Calculated properties

Formula; Symmetry; experimental value; Method; E_form [eV per atom]
L12 Ir3U; -; -; GGA-PBE; -0.63
K2RuCl6; Fm-3m; -; GGA-PBE; -1.25
Ag2O6TeZn2; #12; -; r2SCANh; -1.06
TaSCl3; P-421m; -; r2SCAN+rVV10; -1.42
Mn4NiRh2Pd; P4/mmm; -; r²SCAN; -0.42
BaSc2S4; Cmcm; -; r2SCAN+rVV10; -2.31
S2O3F4; R3; -; r2SCAN+D4; -1.54
LaMnO3; #204; LaMnO3 (Pnma): formation enthalpy -1425 kJ/mol, or -2.954 eV/atom (298.15 K, experimental standard enthalpy); r²SCAN; -2.98
RaCO3; P63mc; -; r²SCAN; -2.37
TaSbO4; Pna21; -; r²SCAN; -2.42
FeNiB2; Amm2; -; r²SCAN; -0.26
F6SrV2; #70; -; r²SCAN; -3.41
P7Th; #19; -; r²SCAN; -0.46
Be3Mn2Si; #194; -; GGA-PBE; -0.28
Ho6OsAu2; P-62m; -; r²SCAN; -0.59
F4PdSr; #140; -; GGA-PBE; -2.57
C2LaNb; #194; -; r²SCAN; -0.36
BrCu2GaS2; #119; -; r2SCAN+rVV10; -0.58
DyGaPt2; #194; -; GGA-PBE; -1.05
Co3KO6; #5; -; r2SCAN+U; -1.24
CuLu3S7Si; #173; -; r2SCANh; -1.71
KTaF6; Fm-3m; -; GGA-PBE; -3.29
Be3NbNi2; #191; -; r²SCAN; -0.38
RaMn2Bi2; I4/mmm; -; r2SCAN+rVV10; -0.51
AlO4Ta; #12; -; GGA-PBE; -2.92
AgScSe2; #166; -; r2SCAN+rVV10; -1.24
LiCoVF6; P42nm; -; r2SCAN+U; -2.93
LiCuPd2Cl6; P-1; -; r2SCAN+rVV10; -0.94
ThTeSe2; P21/m; -; r2SCAN+rVV10; -1.48
C2InTi3 MAX phase; -; -; r²SCAN; -0.89
β-Mg3As2; P-3m1; Mg3As2 (phase not stated): formation enthalpy -440 kJ/mol (298 K, Knudsen effusion mass spectrometry); HSE; -0.72
heazlewoodite-type Ni3Se2; -; formation enthalpy -179.5 kJ/mol (298.15 K, direct reaction calorimetry); GGA-PBE; -0.26